Computed values

SrY2O4 (space group Fd-3m) by HSE06 -> V/N 16.6 Å^3/atom [lab value: SrY2O4 (Pnma): volume = 14.58 Å³/atom (diffraction)]